Computed values

We ran PBE+D4 on FPSrZn in P4/nmm and found that its mean electron effective mass is 0.25 m_e.
We ran GW (G0W0@PBE) on CO$_{6}$Si$_{2}$ in C2 and found that its computed band gap is 9.4 eV.
When a 2D form of silver monofluoride is calculated with PBEsol, the density of states within about 0.2 eV of the Fermi level is 0.428 states/eV per atom and the mean in-plane Young's modulus of the sheet is 17.85 N/m.
When AlCNi$_{3}$ in Pm-3m is calculated with LDA, the volume is 10 Å³/atom.
We ran PBE on B2 nickel monoaluminide (+2% uniaxial strain along [111]) and found that its volume is 12 Å³/atom. Experiment gives unstrained NiAl (Pm-3m) a volume of 11.96 Å³/atom (diffraction).
When Ge$_{7}$Si in P3m1 (+2% biaxial strain in the (0001) plane) is calculated with PET-MAD-S 1.6 (machine-learned potential) (remark: without LO-TO splitting), the highest zone-center phonon frequency is 383 cm-1.
When intermetallic MoCo$_{2}$ in Fd-3m is calculated with PBE, the net magnetic moment is 0.7 μB/atom.
We ran r²SCAN on rock-salt KBr in Fm-3m (at 3 GPa) and found that its volume is 32 Å³/atom. Experimentally, KBr (Fm-3m) at ambient pressure has a volume of 35.69 Å³/atom (diffraction).
When In$_{2}$GaAlN$_{4}$ (indium gallium aluminum nitride) in P2$_{1}$ (+1.5% shear strain between [100] and [010]) is calculated with PBE+D4, the computed smallest direct gap is 0.830 eV.
We ran PBE on intermetallic Zr$_{2}$GaBi in Amm2 and found that its computed band gap is 0.0 eV.
We ran r²SCAN on Ba2V2AgO6 in I4/mmm and found that its largest spin moment on one atom is 1.960 μB.
When InAlPSb in R3m is calculated with PBEsol, the lattice constant a is 4.212 Å, the lattice constant c is 21.07 Å, the density is 4.534 g/cm³ and the mean distance to the nearest neighbour is 2.553 Å.
When tellurium in Pm-3m is calculated with BLYP, the density of states within about 0.2 eV of the Fermi level is 0.657 states/eV per atom and the mean Fermi velocity is 14.24 10⁵ m/s.
We ran HSE06 on BaMg$_{2}$As$_{2}$ (barium magnesium arsenide) in P-3m1 (on the lattice of BaMg2P2) and found that its computed smallest direct gap is 2.359 eV.
We ran PBE on L12 lanthanum tristannide in Pm-3m and found that its Poisson's ratio (Hill average) is 0.300, its longitudinal speed of sound in a polycrystal is 3.370 km/s, its transverse speed of sound in a polycrystal is 1.803 km/s and its elastic Debye temperature is 196.1 K. As measured, it has a Debye temperature of 205 K (calorimetric, experimental value quoted from Bucher et al.).
When PdNiGe$_{2}$ (palladium nickel germanide) in Pmn2$_{1}$ (+2.25% biaxial strain in the (001) plane, other dimensions held) is calculated with rev-vdW-DF2, the density of states within about 0.2 eV of the Fermi level is 0.331 states/eV per atom.
When C$_{3}$GeSi$_{2}$ in P3m1 is calculated with LDA, the density of states within about 0.2 eV of the Fermi level is 0.157 states/eV per atom.
We ran PBE on Mg2Zn3Se5 in R3m and found that its hole mass (harmonic mean over directions) is 0.338 m_e.
We ran PBEsol on LaAgOTe in P3m1 (remark: without LO-TO splitting) and found that its highest zone-center phonon frequency is 336 cm-1.
We ran B3LYP on BiSSbTe$_{2}$ in Pm (+2.25% biaxial strain in the (001) plane) and found that its computed band gap is 0.8 eV.
We ran PBEsol on intermetallic TiW in Cmmm (+1.5% uniaxial strain along [010]) and found that its lattice constant a is 3.125 Å, its lattice constant b is 4.572 Å, its lattice constant c is 4.396 Å, its density is 12.25 g/cm³, its mean distance to the nearest neighbour is 2.697 Å and its shortest distance from Ti to its first shell of neighbours is 2.697 Å.
When intermetallic Au$_{3}$Cu$_{3}$Sn$_{5}$Bi in P3m1 (+2.4% biaxial strain in the (0001) plane, other dimensions held) is calculated with PBEsol, the computed band gap is 0.0 eV.
When orthorhombic zinc monoantimonide in Pbca (+1% uniaxial strain along [100]) is calculated with r²SCAN (remark: without LO-TO splitting), the highest zone-center phonon frequency is 196 cm-1. Experiment gives unstrained ZnSb (orthorhombic, Pbca) a highest zone-centre phonon of 195 cm⁻¹ (single crystal, infrared reflectivity).
When CdCr2Se4 in Fd-3m (on the lattice of CdCr2S4) is calculated with HSEsol, the largest spin moment on one atom is 2.804 μB.
When B2 AuZn in Pm-3m is calculated with PBEsol, the Poisson's ratio (Hill average) is 0.425.
When CNTaTi in P3m1 is calculated with optB86b-vdW (remark: doubtful: it includes the strain energy of another functional's geometry), the formation energy is -1.0 eV/atom.
We ran PBEsol on CGe$_{5}$Sn$_{2}$ in P3m1 and found that its volume is 22 Å³/atom.
When intermetallic CoNi$_{2}$Cu$_{2}$ in I4/mmm is calculated with MACE-MPA-0 (machine-learned potential), the shear modulus (Hill average) is 74.77 GPa, the Young's modulus (Hill average) is 195.4 GPa, the elastic constant C11 is 292.4 GPa, the elastic constant C12 is 70.65 GPa, the elastic constant C13 is 132.1 GPa and the elastic constant C33 is 263.4 GPa.
We ran PBE on niobium arsenide in I4$_{1}$md (on the lattice of NbP) and found that its mean distance to the nearest neighbour is 2.545 Å and its mean distance from the As site to its 6 nearest neighbours is 2.546 Å.
When Er$_{2}$Fe$_{6}$Co$_{6}$P$_{7}$ (erbium iron cobalt phosphide) in P-6 is calculated with PBE, the formation energy is -0.8 eV/atom.
When antifluorite magnesium stannide in Fm-3m is calculated with optB88-vdW, the volume is 26 Å³/atom. Experiment gives Mg2Sn (Fm-3m) a volume of 25.73 Å³/atom (diffraction).
We ran GFN1-xTB (tight binding) on NbS$_{7}$SeW$_{3}$ in Cm (-1% uniaxial strain along [100]) and found that its volume is 17 Å³/atom.